Calculated properties

Within PBE, the orthorhombic GeSi3 (100) surface in Pmn21 (3.9 Å slab, dangling bonds saturated with H) is found to have a calculated electronic band gap of 2.8 eV.
Within r2SCAN, SrSO3 in P21/m is found to have a calculated electronic band gap of 4.9 eV.
Within r2SCAN+D3(BJ), the Vac_{Te}^0 defect (site 8 of 8) in monoclinic NbTe8W3 in Pm (24-site supercell, all Δμ = 0 relative to the elemental phases) is found to have a formation energy E_f of 2.1 eV.
An atomically thin sheet of α-tin(II) selenide (layer count 1) was studied in rev-vdW-DF2 (remark: doubtful: the k-points may have missed a band edge, or a crossing of bands), where its conduction band minimum below the vacuum level equals 3.5 eV. In experiments on SnSe (orthorhombic (GeS-type, Pnma)), the electron affinity is 4.03 eV ((100) face, photoemission plus optical absorption).
The (001) surface of BaSeS3 in P21/m (13.6 Å film) was studied in r2SCAN+D3(BJ), where its valence band maximum below the vacuum level equals 5.1 eV.
Within WC, monoclinic Al2As4Ga2InP in Cm is found to have an electron effective mass of 0.06 m_e.
the orthorhombic GeSi5W3 (100) surface in Fmm2 (9.1 Å slab) was studied in PBE, where its calculated electronic band gap equals 0.0 eV.
The (010) surface of MgGeAs2 in Pna21 (4.2 Å film) was studied in PBEsol, where its average nearest-neighbor distance equals 2.398 Å, its distance between the top and bottom atomic planes of the slab equals 3.086 Å and its shortest interatomic distance equals 2.318 Å.
Within PBEsol, the hcp metallic silver (0001) surface (4.8 Å slab) (remark: doubtful: it includes the strain energy of another functional's geometry) is found to have a surface energy σ of 1.0 J/m². Experimentally, Ag (Fm-3m) has a mean surface energy of 1.12 J/m² (solid at melting point).
Within LDA, Zr substituting for Ta in K2TaNbO6 in P4/mmm (1 in 4) is found to have an energy of substitution of 1.1 eV.
Within PBEsol, rhombohedral HfNPPb in R3m (remark: doubtful: it includes the strain energy of another functional's geometry) is found to have an E_form of -0.6 eV per atom.
P substituting for Te (site 2 of 4) in NbWTe4 in Cm (1 in 24) was studied in PBE+D3(BJ), where its energy of substitution equals 0.4 eV.
An atomically thin sheet of CdI2-type germanium(II) iodide (3-layer-thick film) was studied in LDA, where its conduction band minimum below the vacuum level equals 4.2 eV.
Within SevenNet-l3i5 (machine-learned potential), Sc4Al3GaO12 in R3 is found to have a Hill shear modulus of 90.29 GPa, an E_Hill of 234.3 GPa and a highest Gamma-point phonon wavenumber of the calculated cell of 702.9 cm-1.
Within RPBE, the Vac_{O}^0 defect (site 2 of 3) in orthorhombic Ir3O8Ru in Cmmm (24-site supercell, all Δμ = 0 relative to the elemental phases) (remark: doubtful: it includes the strain energy of another functional's geometry) is found to have a formation energy E_f of 3.1 eV.
Within PBEsol, orthorhombic NbO8TaW2 in Cmm2 is found to have a volume per atom of 11 A^3/atom.
Within Stillinger-Weber (force field), trigonal CdHg5S6 in P31m is found to have a volume per atom of 25 A^3/atom.
Within MACE-MPA-0 (machine-learned potential), orthorhombic Al8CoCu4NiPt2 in Fmm2 is found to have an E_form of -0.5 eV per atom.
tetragonal O6PbSr2Zr in P4/mbm was studied in vdW-DF-cx, where its electron effective mass equals 0.32 m_e.
A neutral Al vacancy in hcp Al in P63/mmc (36-atom cell, from the pure elements) was studied in EAM (force field), where its formation energy E_f equals 0.8 eV. Experimentally, Al (Fm-3m) has a vacancy formation energy of 0.69 eV (quenching).
the beta-NaFeO2-type zinc germanium dinitride (100) surface (8.1 Å slab) was studied in LDA, where its surface energy σ equals 2.0 J/m².
the orthorhombic CaGeSr (001) surface in Pnma (9.2 Å slab) was studied in PBEsol+D3(BJ), where its conduction band minimum below the vacuum level equals 1.3 eV.
Within PET-OMAD-S (machine-learned potential), the Vac_{S}^0 defect (site 1 of 4) in monoclinic MoS4Te4W3 in Pm (24-site supercell, all Δμ = 0 relative to the elemental phases) (remark: doubtful: it includes the strain energy of another functional's geometry) is found to have a formation energy E_f of 2.3 eV.
Within PBEsol, monoclinic Mg2O3Zn in C2/m (biaxial ε∥ = -1% in (11-20) ∥ {110}_cubic) is found to have an a-axis lattice constant of 5.138 Å, a cell length b of 3.015 Å and a c-axis length of 7.235 Å.